Within HSE06, monoclinic RbSb2F7 (P2_1/c) is found to have a calculated band gap of 5.7 eV.
orthorhombic LiSb3O4I2 (Amm2) was studied in HSE06, where its calculated band gap equals 2.1 eV.
Within HSE06, monoclinic Zr3CN2 (C2/c) is found to have a calculated band gap of 0.0 eV.
Within r2SCAN, tetragonal intermetallic RbIn4 (I4/mmm) is found to have a calculated band gap of 0.0 eV.
Within HSE06, triclinic C20H16N2O (P-1) is found to have a calculated band gap of 3.8 eV.
monoclinic copper magnesium scandium selenide (CuMgScSe3) (P2_1/m) was studied in HSE06, where its calculated band gap equals 1.4 eV.
Within HSE06, double perovskite NaLaMgTeO6 is found to have a calculated band gap of 4.7 eV.
trigonal Ge5As2Te8 (P-3m1) was studied in GW (G0W0@HSE06), where its calculated band gap equals 0.3 eV.
monoclinic rubidium potassium lead fluoride (Rb2KPbF8) (P2/m) was studied in HSE06, where its calculated band gap equals 4.1 eV.
monoclinic calcium nickel ruthenium oxide (Ca2NiRuO6) (C2/m) was studied in HSE06, where its calculated band gap equals 0.1 eV.
orthorhombic cerium americium sulfide (CeAmS3) (Pnma) was studied in HSE06, where its calculated band gap equals 1.4 eV.
Within HSE06, triclinic Fe6OF11 (P1) is found to have a calculated band gap of 1.8 eV.
Within HSE06, monoclinic barium indium oxide (BaIn2O4) (P2_1/m) is found to have a calculated band gap of 3.7 eV. Measurements on BaIn2O4 (monoclinic, P21/c) find a band gap of 2.8 eV (powder, diffuse reflectance).
monoclinic Y4PTeS2 (P2/m) was studied in r2SCAN, where its calculated band gap equals 0.0 eV.
LiTl2AgSe4 (I-4) was studied in HSE06, where its calculated band gap equals 0.9 eV.
monoclinic intermetallic La3Rh4Ga2 (C2/m) was studied in r2SCAN, where its calculated band gap equals 0.0 eV.
Within HSE06, monoclinic barium copper plutonium selenide (Ba2Cu2PuSe5) (C2/m) is found to have a calculated band gap of 0.2 eV.
Ca2NiAl3 (R-3m) was studied in r2SCAN, where its calculated band gap equals 0.0 eV.
Within HSE06, monoclinic lithium magnesium ruthenium oxide (Li3Mg2RuO6) (C2/m) is found to have a calculated band gap of 2.8 eV.
Within HSE06, BaCaSb4 (Pm) is found to have a calculated band gap of 0.0 eV.
Within r2SCAN, AgPd2F6 (P42/mnm) is found to have a calculated band gap of 0.2 eV.
monoclinic C7H3CdNO4 (P2_1/c) was studied in HSE06, where its calculated band gap equals 4.5 eV.
Within HSE06, tetragonal rubidium mercury fluoride (Rb2HgF4) (I4/mmm) is found to have a calculated band gap of 3.6 eV.
orthorhombic lithium orthothiostannate was studied in HSE06, where its calculated band gap equals 3.5 eV. Experiment gives Li4SnS4 (Pnma) a band gap of 3.54 eV (orthorhombic).